Calculated properties

The (11$\bar{2}$0) face of hexagonal close-packed Ti (film thickness 8.8 Å) was studied in WC, where its calculated band gap equals 0.00 eV. In the lab, bulk Ti (P63/mmc) shows a band gap of 0 eV (a metal, no gap).

Within LDA, MgSc in C2/m is found to have a calculated band gap of 0.00 eV.

The (110) face of tetragonal SiS$_{2}$ (film thickness 9.7 Å) was studied in LDA, where its calculated band gap equals 2.35 eV.

Within HSE06@PBE, Mg6CdHgZn4O12 in P1 is found to have a calculated band gap of 2.63 eV.

ZrSiO4 in I41/amd was studied in PBEsol (remark: doubtful), where its calculated band gap equals 4.70 eV. When it is measured, the band gap is 6.5 eV (body-centred tetragonal, approximate).

Within PBEsol, Sc$_{3}$In$_{2}$GaN$_{6}$ in C2/m is found to have a calculated band gap of 1.73 eV.

Within PBE+D3, SnS2 in I-42d is found to have a calculated band gap of 1.97 eV. In experiments on SnS2 (P-3m1), the band gap is 2.34 eV (indirect absorption edge at 5-300 K).

A two-dimensional (2D) nanosheet of InTe in P$\bar{6}$m2 (layer count 2) was studied in HSE06@PBE, where its calculated band gap equals 1.47 eV. Measurements on InTe (P63/mmc) find a band gap of 1.8 eV (film, 2 layers, scanning tunnelling spectroscopy).

Within r2SCAN, the (11-20) surface of HfTiTaN3 in P3m1 (9.2 Å film) is found to have a calculated band gap of 0.00 eV.

Within PBE, the (100) face of ordered Ge$_{0.2}$Si$_{0.8}$ in C2/m (H-capped slab of thickness 5.6 Å) is found to have a calculated band gap of 1.83 eV. Measurements on Ge0.2Si0.8 (alloy, amorphous) find an optical gap of 1.62 eV (film, hydrogenated (a-Si1-xGex:H), glow discharge).

a (10-10)-oriented CsInI2 surface in P-3m1 (17.9 Å thick layer) was studied in HSE06@PBE, where its calculated band gap equals 3.10 eV.

The (110) face of TiNiCu in I4mm (film thickness 11.1 Å) was studied in PBE, where its calculated band gap equals 0.00 eV.

Within PBE0@PBE, a two-dimensional (2D) nanosheet of WSSe in P$\bar{3}$m1 (1-layer) is found to have a calculated band gap of 2.96 eV. In experiments on WSSe (P3m1), the optical gap is 1.89 eV (film, 1 layer, 4 K, reflectance contrast and photoluminescence).

The (100) surface of CrNi3 in I4/mmm (5.2 Å film) was studied in revPBE (remark: not the ground state), where its calculated band gap equals 0.00 eV.

Within PBE0@PBE, the (001) face of NaCl (film thickness 14.0 Å) is found to have a calculated band gap of 7.16 eV. Experimentally, bulk NaCl (Fm-3m) has a band gap of 9.0 eV (approximate value).

The (010) surface of fergusonite YNbO4 in C2/c (10.9 Å film) was studied in HSE06@PBE, where its calculated band gap equals 5.44 eV. Experiment gives bulk YNbO4 (monoclinic fergusonite, C2/c) a band gap of 4.56 eV (powder, 300 K, diffuse reflectance).